According to WC, EuPd2Sn2 (space group P4/nmm) has a maximum site-projected spin moment of 6.691 Bohr magnetons.
According to PBE+U, hexagonal Ba3Ru2CrO9 (space group #194) has a maximum site-projected spin moment of 2.800 Bohr magnetons.
At the PBE level, trigonal MnHgSSe (space group #156) shows a maximum site-projected spin moment of 4.264 Bohr magnetons.
At the PBE level, tetragonal La2NiIn8 (space group #123) shows a maximum site-projected spin moment of 0.000 Bohr magnetons.
According to LDA, low-temperature Mn4Al11 has a maximum site-projected spin moment of 0.922 Bohr magnetons.
According to r²SCAN, MnFeCO4 (space group Pnma) has a maximum site-projected spin moment of 4.540 Bohr magnetons.
At the r²SCAN level, tetragonal Sr5Fe2WO10 (space group #139) shows a maximum site-projected spin moment of 3.850 Bohr magnetons.
At the PBEsol level, a nanosheet of Ca2FeO3Cl (in-plane ε_xx = ε_yy = +2%) shows a maximum site-projected spin moment of 3.287 Bohr magnetons.
According to SCAN, monoclinic HfVO4 (space group #7) (-3% (001) biaxial strain) has a maximum site-projected spin moment of 0.996 Bohr magnetons.
According to PBE, monoclinic RbLaMn4As4 (space group #12) (+6.75% shear, axes [010] and [001]) has a maximum site-projected spin moment of 3.438 Bohr magnetons, an elastic strain energy of 10.31 meV atom⁻¹ and a tangential stress of 2.287 GPa.
According to PBE, tetragonal Ti2Ta2Ni2C (space group #119) has a maximum site-projected spin moment of 0.000 Bohr magnetons.
According to r²SCAN, a nanosheet of Mn2AsPS6 (in-plane ε_xx = ε_yy = +6%) has a maximum site-projected spin moment of 4.125 Bohr magnetons, an elastic strain energy of 57.00 meV atom⁻¹ and an average in-plane stress (tensile positive) of 4.076 N/m.
At the PBE+D3(BJ) level, monoclinic BiVS4 (space group #10) shows a maximum site-projected spin moment of 0.027 Bohr magnetons and a degree of spin polarisation around E_F of 29.98 %.
At the PBEsol level, trigonal YbMn2Sb2 (space group #164) (-2% (0001) biaxial strain) (remark: 4f moments left out) shows a maximum site-projected spin moment of 3.562 Bohr magnetons, an elastic strain energy of 4.830 meV atom⁻¹ and a mean biaxial stress (tension positive) of -1.453 GPa. Measurements on unstrained YbMn2Sb2 (trigonal CaAl2Si2-type, P-3m1) find an ordered moment of 3.6 μB (for Mn, neutron diffraction).
At the PBE+U level, tetragonal GdRh4In2Ge4 (space group #121) shows a maximum site-projected spin moment of 6.920 Bohr magnetons.
According to PBEsol, monoclinic CdCrMnO4 (space group #15) (+1.8% shear, axes [100] and [010]) has a maximum site-projected spin moment of 3.542 Bohr magnetons, an elastic strain energy of 0.705 meV atom⁻¹ and a tangential stress of 1.098 GPa.